Pt4Mg2B (Cmmm, no. 65), -3% biaxial strain in the (001) plane by DFT (r2SCAN) -> cell length a 4.046 Å, lattice parameter b 11.54 Å, c-axis lattice parameter 4.303 Å, density 13.88 g/cm3, average nearest-neighbor distance ⟨dNN⟩ 2.246 Å, shortest Pt–neighbor distance in the first coordination shell 2.023 Å
InTlSe (C2/m, no. 12), +1.5% biaxial strain in the (001) plane by DFT (r2SCAN) -> cell length a 13.38 Å, lattice parameter b 4.304 Å, c-axis lattice parameter 7.691 Å, density 7.171 g/cm3, average nearest-neighbor distance ⟨dNN⟩ 2.894 Å, shortest Tl–neighbor distance in the first coordination shell 3.037 Å
Cr2IrSbO8 (Cmmm, no. 65), -0.75% uniaxial strain along [001] by DFT (r2SCAN) (remark: doubtful) -> cell length a 6.381 Å, lattice parameter b 6.470 Å, c-axis lattice parameter 6.095 Å, density 7.206 g/cm3, average nearest-neighbor distance ⟨dNN⟩ 1.956 Å, shortest Cr–neighbor distance in the first coordination shell 1.949 Å
Ta5CN4 (R-3m, no. 166), at 3 GPa by DFT (r2SCAN) -> cell length a 3.119 Å, c-axis lattice parameter 37.99 Å, density 15.14 g/cm3, average nearest-neighbor distance ⟨dNN⟩ 2.181 Å, shortest Ta–neighbor distance in the first coordination shell 2.159 Å, maximum distance from Ta to its first-shell neighbors 2.275 Å
PtNO2F6 (Cmmm, no. 65) by r2SCAN+D3(BJ) -> cell length a 6.538 Å, lattice parameter b 6.877 Å, c-axis lattice parameter 5.538 Å, density 4.736 g/cm3, average nearest-neighbor distance ⟨dNN⟩ 1.672 Å, shortest O–neighbor distance in the first coordination shell 1.131 Å
AuNa2K3O2Te (P-4m2, no. 115), -2% biaxial strain in the (001) plane by hybrid DFT (HSE06) -> cell length a 5.032 Å, c-axis lattice parameter 9.318 Å, density 3.658 g/cm3, average nearest-neighbor distance ⟨dNN⟩ 2.465 Å, shortest O–neighbor distance in the first coordination shell 1.996 Å, maximum distance from O to its first-shell neighbors 1.996 Å
Sr4O2TeSe (Amm2) by DFT (r2SCAN) -> cell length a 7.124 Å, lattice parameter b 4.215 Å, c-axis lattice parameter 14.45 Å, density 4.509 g/cm3, average nearest-neighbor distance ⟨dNN⟩ 2.633 Å
orpiment (As2S3) by r2SCAN+D3(BJ) -> cell length a 4.280 Å, lattice parameter b 9.608 Å, c-axis lattice parameter 12.17 Å, density 3.475 g/cm3, average nearest-neighbor distance ⟨dNN⟩ 2.265 Å, ∠(a, c) of the conventional cell 110.1 degrees [experimental value: a = 4.263, b = 9.606, c = 12.184 Å (monoclinic alpha (orpiment), 300 K, P21/c setting, synchrotron powder XRD, on the paper's own axes), density = 3.43 g/cm³ (orpiment, 298 K)]
IrPtGeSi (Pm, no. 6), -0.75% biaxial strain in the (010) plane by DFT (r2SCAN) -> cell length a 5.493 Å, lattice parameter b 3.631 Å, c-axis lattice parameter 6.088 Å, density 13.35 g/cm3, average nearest-neighbor distance ⟨dNN⟩ 2.434 Å, shortest Pt–neighbor distance in the first coordination shell 2.423 Å
Sc4SSe5 (C2/m), +2.4% uniaxial strain along [100] by DFT (r2SCAN) -> cell length a 17.03 Å, lattice parameter b 3.807 Å, c-axis lattice parameter 7.694 Å, density 4.174 g/cm3, average nearest-neighbor distance ⟨dNN⟩ 2.643 Å, shortest Sc–neighbor distance in the first coordination shell 2.585 Å
wurtzite ZnTe (P63mc, no. 186) by hybrid DFT (HSE06) -> cell length a 4.334 Å, c-axis lattice parameter 7.128 Å, density 5.528 g/cm3, average nearest-neighbor distance ⟨dNN⟩ 2.659 Å, shortest Te–neighbor distance in the first coordination shell 2.659 Å, maximum distance from Te to its first-shell neighbors 2.665 Å [experimental value: a = 4.27, c = 6.99 Å (diffraction); ZnTe (zincblende, F-43m): density = 5.636 g/cm³]
Ni2ZrLaGe2 (P-3m1, no. 164) by DFT (r2SCAN) -> cell length a 4.188 Å, c-axis lattice parameter 7.255 Å, density 7.425 g/cm3, average nearest-neighbor distance ⟨dNN⟩ 2.610 Å